DFT results

## B₃Ca₄LiN₆ in Im-3m
r2SCAN+U, at the ground state's structure results
estimated depth of Ce³⁺'s 5d level below the conduction band: 0.23 eV

## perovskite CrO₃Y
r2SCAN+U results
density: 5.73 g/cm³
energy above competing phases: -59 meV/atom
measured: density = 5780 kg/m³, or 5.78 g/cm³

## Al₃NiO₁₀Si₂(100) in P-1
r2SCAN results
adsorption energy of H on an anion: -1.76 eV

## L12 Fe₃Pt in Pm-3m, double counting: fixed, kelvin: 600
r2SCAN+DMFT at 600 K with a fixed double counting results
magnetic ions' share of the states at the poorer edge of the gap by DMFT, taken as 0 if there is no gap or a wide band sets it: 0.00 %

## B₅Ba₁₀CuN₁₂ in Pnnm
r2SCAN+rVV10 results
volume: 19.4 Å³ per atom

## MgAl2C2 in P3m1
r2SCAN results
density: 2.77 g/cm³
cohesive energy: 4.78 eV/atom

## face-centered cubic Na
r2SCAN+rVV10 results
formation energy: 0.00 eV per atom

## Cu₂Si₂Ta in P-3m1
r2SCAN results
formation energy: -0.02 eV per atom

## S₂ScTl in R-3m
r2SCAN+rVV10 results
magnetic moment: 0.00 μB per atom

## Ba2NiPtO6 in Fm-3m
r2SCAN+U results
formation energy: -1.79 eV per atom

## Bi2Si4O11 in P1
r2SCAN results
bulk modulus: 9 GPa

## ZnHfO3 in R3c
r2SCAN results
volume: 11.5 Å³ per atom

## MgTiN2 in P4/mmm
r2SCAN results
bulk modulus: 234 GPa

## Sr2CaO3 in P-3m1, (01-12) surface
r2SCAN+rVV10 results
surface energy: 0.78 J/m²

## BiCs₃O(0001) in P3₁
r2SCAN+rVV10 results
surface energy: 0.23 J/m²

## As₂S₂SiZn₃ in P-4m2
r2SCAN results
density: 4.43 g/cm³
energy above competing phases: 32 meV/atom
cohesive energy: 3.19 eV/atom

## AlAsO4 in I41md
r2SCAN results
volume: 9.0 Å³ per atom
measured: AlAsO4 (P3121): volume = 13.63 Å³/atom (293 K, diffraction)

## Ba₁₆OTe₁₅ in Im-3m
r2SCAN+rVV10 results
density: 5.13 g/cm³
energy above competing phases: 69 meV/atom
cohesive energy: 4.47 eV/atom

## GaGe₄KSe₁₀ in I-4
r2SCAN+rVV10 results
formation energy: -0.46 eV per atom

## GeNaNbO₅ in P2₁/c
r2SCAN results
volume: 12.9 Å³ per atom
measured: volume = 12.87 Å³/atom (diffraction)

## Co₂Si₂Yb in I4/mmm
r2SCAN results
formation energy: -0.68 eV per atom

## B₈K₁₆O₂₁ in P1
HSE06 results
magnetic moment: 0.00 μB per atom

## BiLuNa₂Te₄ in P2/m, element: Na, temperature: 700, vacancies: 2
PET-MAD, by classical dynamics results
remark: an upper limit
log10 of Na's tracer diffusion coefficient (or its upper limit) at 700 K with 2% of its sites empty, in dynamics under a universal potential: -8.17 cm²/s
log10 of Na's ionic conductivity (or its upper limit) at 700 K with 2% of its sites empty, in dynamics under a universal potential: -3.88 S/cm

## MgP2O6 in C2/c, (110) surface
r2SCAN results
surface energy: 0.62 J/m²